{"formula": "Ac4 Ge2 Hg1 Li1", "sg": "R3̄m, #166", "case": "+1% strain applied along the [0001] axis", "xc": "r²SCAN", "volume [Å³/atom]": 31.2}
{"formula": "NaCl-type hafnium monocarbide", "xc": "GGA-PBEsol", "volume [Å³/atom]": 12.2}
{"formula": "Zn2SSe", "sg": "P-4m2", "case": "+0.75% biaxial strain in the (110) plane", "xc": "Stillinger-Weber (force field)", "volume [Å³/atom]": 21.6}
{"formula": "MgPbBi2", "sg": "P4/mmm", "case": "-2.4% biaxial strain in the (001) plane", "xc": "DFT-LDA", "volume [Å³/atom]": 27.1}
{"formula": "4H-carborundum", "case": "-2.4% strain applied along the [0001] axis", "xc": "PET-OMat-S (machine-learned potential)", "volume [Å³/atom]": 10.3, "experimental value": "unstrained SiC (24-layer polytype, R3m): volume 10.37 Å³/atom (diffraction)"}
{"formula": "Cu1 Li2 Na1 Se4 Ti1", "sg": "P4̄2m, #111", "case": "at 4 gigapascals", "xc": "CHGNet 0.3.0 (machine-learned potential)", "volume [Å³/atom]": 22.3}
{"formula": "Bi1 Ga1 In1 P1", "sg": "Pmm2, #25", "xc": "GGA-PBE", "volume [Å³/atom]": 29.7}
{"formula": "Mo1 Pt2 Si3", "sg": "Pmc2₁, #26", "xc": "PET-OMat-S (machine-learned potential)", "volume [Å³/atom]": 15.0, "experimental value": "volume 14.57 Å³/atom (293 K, diffraction)"}
{"formula": "Ca3 S1 Si1", "sg": "P3m1, #156", "xc": "MACE-MPA-0 (machine-learned potential)", "volume [Å³/atom]": 29.1}
{"formula": "As1 Ga1 In1 P1", "sg": "P1, #1", "case": "P1 chemical order, 58% hetero-pairs", "xc": "MACE-MPA-0 (machine-learned potential)", "volume [Å³/atom]": 25.1}
{"formula": "H1 Na1 O5 Zr2", "sg": "Cm, #8", "xc": "GGA-PBE", "volume [Å³/atom]": 13.2}
{"formula": "Al1 Ga3 N5 P1 Sc2", "sg": "P3, #143", "case": "under biaxial strain of +4.5% in the (112̄0) plane", "xc": "MACE-MPA-0+D3(BJ) (machine-learned potential)", "volume [Å³/atom]": 13.8}
{"formula": "AlB3N4", "sg": "Imm2", "case": "at 6 GPa", "xc": "PBE+D3(BJ)", "volume [Å³/atom]": 9.1}
{"formula": "wurtzite AlN", "sg": "P63mc", "xc": "WC", "volume [Å³/atom]": 10.5, "experimental value": "volume 10.43 Å³/atom (diffraction)"}
{"formula": "Hf2 Nb1 O6", "sg": "P3̄m1, #164", "case": "-2.4% strain applied along the [0001] axis", "xc": "MACE-MPA-0 (machine-learned potential)", "volume [Å³/atom]": 10.7}
{"formula": "CdZnSn2O6", "sg": "R3", "case": "R3 order with 23% unlike pairs", "xc": "MACE-MPA-0+D3(BJ) (machine-learned potential)", "volume [Å³/atom]": 12.7}